First-principles data

NiFe2Cl6 (space group No. 15) / r²SCAN+U+rVV10 / theoretical density 3.17 g/cm³ / energy above the lowest-energy combination of other phases 106 meV/atom
GeNbO4 (space group No. 12) / DFT (r2SCAN) / ΔEf -2.3 eV atom⁻¹
Bi2Ni2S5 (space group No. 147) / r²SCAN+rVV10 (remark: the magnetic order is undecided) / magnetic moment 0.1 μB per atom
CaTiRhAgBi3 (space group No. 129) / DFT (r2SCAN) / V/N 25 Å³/atom
MnAs (manganese arsenide) (space group No. 194) / DFT (r2SCAN) / magnetic moment 2.0 μB per atom [lab value: MnAs (hexagonal NiAs-type, P63/mmc): saturation moment per atom 1.7 μB (single crystal, 0 K, magnetization)]
LaLuTe3 (space group No. 62) / r²SCAN+rVV10 / calculated Eg (direct) 1.04 eV
HgCd2Te3 (space group No. 44) / HSEsol / calculated Eg (direct) 0.96 eV / theoretical density 6.59 g/cm³ / energy above the lowest-energy combination of other phases 3 meV/atom
YSe2F (space group No. 5) / r²SCAN+rVV10 / V/N 23 Å³/atom
Ti5Co5Sn2C3 (space group No. 139) / DFT (r2SCAN) / modulus of rigidity 117 GPa / Young's modulus (Y) 293 GPa
FePdSnGeS4 (space group P63mc) / r²SCAN+rVV10 / ΔEf -0.3 eV atom⁻¹
MgBe2WN4 (space group No. 121) / hybrid DFT (HSE06) / calculated Eg (direct) 4.27 eV
YCoGe2 (space group Cmcm), (001) surface, no spin / DFT (r2SCAN) / E_vac − EF 4.2 eV
Mg5P2Te2 (space group No. 166) / r²SCAN+rVV10 / V/N 23 Å³/atom
Ga2ReN3 (space group No. 143) / DFT (r2SCAN) / magnetic moment 0.0 μB per atom
sinhalite (MgAlBO4) / hybrid DFT (HSE06) / calculated Eg (direct) 8.38 eV
C16TeS2 (space group No. 1) / r²SCAN+rVV10 / ΔEf 0.0 eV atom⁻¹
Nb5Ru4B (space group No. 2) / DFT (r2SCAN) / magnetic moment 0.0 μB per atom
Ba2ZnMoO6 (space group Fm-3m) / DFT (r2SCAN) / ΔEf -2.6 eV atom⁻¹
Zr3CoZn (space group No. 107) / DFT (r2SCAN) / ΔEf -0.2 eV atom⁻¹
Ca4CoN4 (space group No. 87) / DFT (r2SCAN) / modulus of rigidity 37 GPa / Young's modulus (Y) 95 GPa
Nb4Ni5Si3 (space group No. 11) / DFT (r2SCAN) / theoretical density 8.02 g/cm³ / cohesive energy 5.89 eV atom⁻¹ / DOS(EF) 0.729 per eV per atom
Cr4TcMn5H10 (space group No. 123) / DFT (r2SCAN) / V/N 7 Å³/atom
Sr2TaP2 (space group No. 129) / DFT (r2SCAN) / theoretical density 5.33 g/cm³ / energy above the lowest-energy combination of other phases 165 meV/atom / cohesive energy 4.64 eV atom⁻¹ / DOS(EF) 0.34 per eV per atom
VCoB4 (space group No. 166) / the RPA on the volume (on r²SCAN's orbitals) / RPA equilibrium volume 7.76 Å³/atom
Fe4Ga2O9 (space group No. 165) / DFT (r2SCAN) / modulus of rigidity 88 GPa / Young's modulus (Y) 234 GPa
Na4MnO4 (space group P-1) / r²SCAN+U / ΔEf -1.7 eV atom⁻¹
NaTi2Se3 (space group No. 194) / DFT (r2SCAN) / magnetic moment 0.0 μB per atom
PbNiO(BO3) (space group Pnma) / r²SCAN+U / incompressibility 74 GPa
Tl2ScTiTe4 (space group No. 10) / DFT (r2SCAN) (remark: the magnetic order is undecided) / magnetic moment 0.1 μB per atom
LaBiZnO4 (space group No. 19) / r²SCAN+rVV10 / ΔEf -2.3 eV atom⁻¹
Sc2Si2N4Se (space group No. 31) / r²SCAN+rVV10 / magnetic moment 0.0 μB per atom
Al5As4P (space group No. 119) / r²SCAN+rVV10 / theoretical density 3.48 g/cm³ / energy above the lowest-energy combination of other phases 3 meV/atom / cohesive energy 4.08 eV atom⁻¹